DFT results

Within r2SCAN+rVV10, monoclinic AsBrHg2P2 (C2/c, monoclinic) is found to have a pressure dependence of the mean index of refraction d⟨n⟩/dP of 5.02 10⁻³ per GPa, a maximum stress-optic constant C of 53.09 per TPa, a maximum acousto-optical figure of merit n⁶p²/(ρv³) for longitudinal sound waves of 195.03 10⁻¹⁵ s³/kg and a largest Brillouin scattering figure of merit n⁷p²/ρv of 907 10⁻⁹ m² s/kg.

Within HSE06, rhombohedral As4Ba3S15Sn6 (R3m, rhombohedral) is found to have a calculated VBM–CBM gap of 2.11 eV.

Within r2SCAN, monoclinic GeLi4O6Ti (Cm, monoclinic) is found to have a formation energy of -2.46 eV/atom.

tetragonal CsP2Pt6 (I4/mmm, tetragonal) was studied in r2SCAN, where its formation energy equals -0.45 eV/atom.

Within r2SCAN+rVV10, orthorhombic HgS4SiSr (Ama2, orthorhombic) is found to have a ρ_calc of 4.43 g/cm3, a decomposition energy (negative if stable) of -17 meV atom⁻¹ and an energy of cohesion of 4.00 eV/atom.

half-Heusler ScAuSn (F-43m) was studied in HSE06, where its calculated VBM–CBM gap equals 0.32 eV.

Within HSE06, orthorhombic NOP (Pna2_1, orthorhombic) is found to have a formation energy of -1.21 eV/atom. When NOP (alloy, I-42d) is measured, the formation enthalpy is -371.7 kJ/mol, or -1.284 eV/atom (298 K, high-temperature solution calorimetry in sodium molybdate melt).

Within HSE06, orthorhombic CF2O3Zr (Cmm2, orthorhombic) is found to have a magnetization M of 0.00 Bohr magnetons per atom.

Within HSE06, Rb2HgZnP2 (P-6m2) is found to have a calculated VBM–CBM gap of 0.31 eV.

Within PBEsol, tetragonal BGeLa (I4_1md, tetragonal) is found to have a cell volume per atom of 17.9 A^3/atom.

Within r2SCAN+D4, monoclinic CHg2NS (C2/m, monoclinic) is found to have a ρ_calc of 7.06 g/cm3.

orthorhombic BLi2NaO3 (Imm2, orthorhombic) was studied in r2SCAN, where its ρ_calc equals 2.44 g/cm3 and its energy of cohesion equals 5.02 eV/atom. Experiment gives BLi2NaO3 (P21/c) a density of 2.32 g/cm³ (single crystal, calculated from the measured cell, X-ray diffraction).